Computed values

In experiments on AgAlO2 (P63/mmc), the volume is 11.09 Å³/atom (diffraction). According to DFT (PBEsol), delafossite AgAlO2 (R-3m) has a cell volume per atom of 11.0 Å3/atom.
At the HSE06 hybrid DFT level, Sn substituting for Ga in Ti3GaCN (P-3m1) (1 in 8) shows a DOS within ~0.4 eV of E_F of 0.312 states/eV per atom.
According to SevenNet-0+D3(BJ) (machine-learned potential), TeP2O6ClF (P3) has a formation energy per atom of -1.79 eV per atom.
At the MS-B86bl level, Cr2PdTe6 (P-31m) shows a total magnetic moment per atom of 0.59 μ_B/atom.
According to HISS, the CdHg3S2Te2 (11-20) surface (R3m) (slab thickness = 4.4 Å) (remark: doubtful: it includes the strain energy of another functional's geometry) has a surface energy γ of 0.11 J m-2.
At the HSE06 hybrid DFT level, Ge7S3SeTe3 (P1) shows a computed maximum gap around the Fermi energy of 0.235 eV and a computed HOMO-LUMO gap of 0.235 eV.
At the evGW@r²SCAN level, Be3Zn2CdSe3Te3 (P31m) shows a computed energy gap of 2.94 eV.
According to r²SCAN+D3(BJ)+SOC, a sheet of PtSe4 (P21/c) (1 layer) has a computed energy gap of 0.00 eV.
At the DFT-LDA level, Ta2TiPt2Se10 (P1) shows a DOS within ~0.4 eV of E_F of 0.366 states/eV per atom.
According to r2SCAN meta-GGA, the W4B3 (110) surface (C2/m) (slab thickness = 11.8 Å) has a surface energy γ of 3.72 J m-2.
According to HSE06 hybrid DFT, the Sb(Ge) defect (5-fold site) in LaNiGe3 (I4mm) (1 of 15 replaced) has a substitution energy E_sub of 0.58 eV.
At the r2SCAN meta-GGA level, Rb4Al5In (Imm2) shows a formation energy per atom of -0.04 eV per atom.